Q: What does MACE-MPA-0 (machine-learned potential) give for SnCdSb2 (R3m) (-0.75% uniaxial strain along [1-100])?
A: The E_strained − E_unstrained is 0.160 meV/atom and the uniaxial tensile stress (negative in compression) is -0.188 GPa.

Task: estimate the PBE+D3(BJ) result for W4S5Se3 (P3m1) (-3% biaxial strain in the (0001) plane).
Answer: electron effective mass m* 0.51 mₑ

Q: What does PET-MAD-S 1.6 (machine-learned potential) give for SrBaLi2Cl6 (P4/mmm)?
A: The incompressibility is 44 GPa.

Task: estimate the DFT-r2SCAN result for AlInYN3 (I4mm) (at 2.5 GPa).
Answer: theoretical Eg 1.52 eV

Task: estimate the GLLB-SC result for Tl3AsS3 (R3m).
Answer: directional harmonic mean hole mass ⟨1/mh*⟩⁻¹ 0.466 mₑ

Task: estimate the DFT (LDA) result for ZnCdMgO3 (Cm) (+1% uniaxial strain along [001]).
Answer: volume 12.9 Å³ per atom

Q: What does PBE+D3(BJ) give for HgCdSeTe (P3m1) (remark: doubtful)?
A: The shear modulus (VRH average) is 8.19 GPa, the VRH Young's modulus is 23.21 GPa, the C11 is 57.52 GPa, the C12 is 44.71 GPa, the C13 is 34.53 GPa and the C33 is 73.09 GPa.

Q: What does DFT-PBE give for Cd2SSe (P3m1) (-3.6% biaxial strain in the (0001) plane, other dimensions held)?
A: The ⟨dNN⟩ is 2.540 Å, the shortest Cd–neighbor distance in the first coordination shell is 2.514 Å and the maximum first-shell Cd–neighbour separation r_max is 2.626 Å.

Task: estimate the DFT-PBEsol result for VFeN2 (P-4m2) (-1% uniaxial strain along [100]).
Answer: D(E) averaged from about 0.2 eV below to about 0.2 eV above EF 0.779 states/eV per atom, mean magnitude of the group velocity on the Fermi surface 2.239 10⁵ m/s, spin polarization near EF -0.97 %, maximum local spin moment 0.294 μ_B, E_strained − E_unstrained 0.572 meV/atom and uniaxial tensile stress (negative in compression) -1.638 GPa

Task: estimate the DFT-PBEsol result for rhombohedral SnTe.
Answer: lowest zone-centre optic mode frequency (negative when imaginary) 30.21 cm⁻¹

Task: estimate the PBE+SOC result for TaAg3Se2Te2 (Cmm2).
Answer: directional harmonic mean hole mass ⟨1/mh*⟩⁻¹ 0.446 mₑ

Task: estimate the DFT-PBEsol result for Ni2Co3Si10 (C2/m) (-1.5% biaxial strain in the (001) plane).
Answer: D(E) averaged from about 0.4 eV below to about 0.4 eV above EF 0.196 states/eV per atom, E_strained − E_unstrained 5.608 meV/atom and half-trace of the in-plane stress tensor (compression negative) -4.768 GPa

Task: estimate the revTPSS result for Pb2CGe (Pmn21).
Answer: volume 25.0 Å³ per atom

Q: What does vdW-DF2 give for pyrite-type PtSb2 (Pa-3) (remark: without LO-TO splitting)?
A: The highest-frequency Γ mode without LO–TO splitting is 169 cm⁻¹.
In the lab, it shows a highest zone-centre phonon of 202 cm⁻¹ (single crystal, 295 K, far-infrared reflectivity).

Q: What does DFT-PBEsol give for TiZr2Hf2O10 (R-3m)?
A: The ΔEf is -3.35 eV/atom.

Q: What does DFT-r2SCAN give for hcp Zn (P63/mmc)?
A: The incompressibility is 89 GPa.
As measured, Zn (P63/mmc) has a bulk modulus of 72 GPa (hcp).